| Compound | Space group | System | Theory | Volume per atom [Å³ per atom] | measured |
|---|---|---|---|---|---|
| CdHgSe2 | P-4m2 | - | WC | 29 | - |
| tetragonal Zr₃HfS₈ | I4̄2m | at 1.5 GPa | PBE | 21 | - |
| tetragonal Hg₂Na₃ | P4/mbm | - | PBE | 29 | Hg2Na3 (P42/mnm): volume 27.57 Å³/atom (193 K, diffraction) |
| trigonal Al₃As₂Sb | P3m1 | - | PET-OMat-S+D3(BJ) (machine-learned potential) | 25 | - |